Calculated properties

At the r2SCAN+U level, Cu3 F7 Na1 [C2/c, monoclinic] shows an energy of formation of -2.09 eV/atom.

According to DFT (r2SCAN), Al1 Fe6 Ge1 [P4/mmm, tetragonal] has a volume of 12.1 Å³/atom.

According to r2SCAN+DMFT at 600 K with a fixed double counting, paramagnetic, C3 Ti2 V1 [Immm, orthorhombic] has a paramagnet's gap by DMFT of 0.0 eV, a mass enhancement by DMFT of 1.13, an electronic heat capacity coefficient γ by DMFT, per formula unit of 5.1 mJ/(mol K²), a largest instantaneous local moment along one axis by DMFT of 1.70 μB and a paramagnet's largest lasting local moment along one axis by DMFT of 0.13 μB.

At the DFT (r2SCAN) level, Co24 Fe5 [I-43m, cubic] shows a density of 8.80 g/cm³, an energy above competing phases of 61 meV/atom, a cohesive energy of 4.73 eV/atom and a states at Fermi level of 0.93 per eV per atom.

According to DFT (r2SCAN), FeB-type TiSi [Pnma] (no spin) has a density of 4.28 g/cm³, a cohesive energy of 5.47 eV/atom and a states at Fermi level of 0.244 per eV per atom. Experiment gives TiSi (Pnma) a density of 4.21 g/cm³ (X-ray).

According to r2SCAN+U, F7 Li1 O3 V3 [P1, triclinic] has a density of 3.38 g/cm³ and an energy above competing phases of 32 meV/atom.

At the a learned potential, on a structure that it relaxed and DFT didn't level, Ca1 N2 Zr1 [R-3m, rhombohedral] (partner: Al(111)) shows a work of adhesion to Al(111) by a learned potential, on a structure that it relaxed and DFT didn't of 1.28 J/m².

According to DFT (r2SCAN), the (001) surface of Fe13Pt3 [Amm2] has a surface energy of 2.21 J/m2.

According to DFT (r2SCAN), Ba3 Cl2 In2 O5 [I4/mmm, tetragonal] has a shear modulus of 36 GPa and a Young's modulus of 93 GPa.

According to DFT-PBEsol, the (100) surface of Nb3Mn3C [Fd-3m] has a surface energy of 3.37 J/m2.

According to DFT (r2SCAN), the (310) surface of Cu1 Mn1 Zr4 [I422, tetragonal] has a surface energy of 1.68 J/m2.

According to r2SCAN+U+rVV10, wolframite NiWO4 has a largest atomic moment of 1.70 μB, a magnetisation of 0.00 T and a lead of parallel spins over the best other order of -8 meV per magnetic atom. When it is measured, the ordered moment is 2.25 μB (single crystal, for Ni, single-crystal neutron diffraction).

According to DFT (r2SCAN), B2 Fe5 [C2/c, monoclinic] has a shear modulus of 86 GPa and a Young's modulus of 226 GPa.

At the DFT (r2SCAN) level, Al2 Se1 Si1 [I-42d, tetragonal] shows a volume of 23.4 Å³/atom.

According to DFT (r2SCAN), K3 Si1 Te3 [C2/m, monoclinic] has a density of 3.32 g/cm³, an energy above competing phases of -84 meV/atom and a cohesive energy of 2.99 eV/atom. Experimentally, it has a density of 3.37 g/cm³ (monoclinic, calculated from X-ray cell).

According to DFT (r2SCAN), Al1 Cs2 F6 Li1 [P-3m1, trigonal] has an energy of formation of -3.46 eV/atom.

At the hybrid DFT (HSE06) level, Cu3 O8 V2 [P-1, triclinic] (remark: the magnetic order is undecided) shows a net moment of 0.00 μB/atom.

According to DFT (r2SCAN), Ti2VPt5 [P4/mmm] has a volume of 15.1 Å³/atom.

According to DFT-PBEsol, As1 Pb1 Pd5 [P4/mmm, tetragonal] has an energy of formation of -0.36 eV/atom.

At the DFT (r2SCAN) level, Be1 F6 Li4 [P-1, triclinic] shows a density of 2.42 g/cm³, an energy above competing phases of 77 meV/atom and a cohesive energy of 4.59 eV/atom.

At the hybrid DFT (HSE06) level, LaCd3As3 [Ama2] shows a calculated band gap of 1.10 eV.

At the r2SCAN+DMFT at 600 K with a fixed double counting, paramagnetic level, Fe4Pt [I4/mmm] (double counting: fixed, bands: r2scan, kelvin: 600) shows a paramagnet's gap by DMFT of 0.0 eV, a paramagnet's largest lasting local moment along one axis by DMFT of 2.30 μB and a largest instantaneous local moment along one axis by DMFT of 2.63 μB.

At the DFT (r2SCAN) level, MgBe2Te3 [Cmc21] shows a net moment of 0.00 μB/atom.

At the DFT (r2SCAN) level, the (114) surface of C4 Ni1 Sc3 [Immm, orthorhombic] (spin-unpolarized) shows a surface energy of 1.97 J/m2.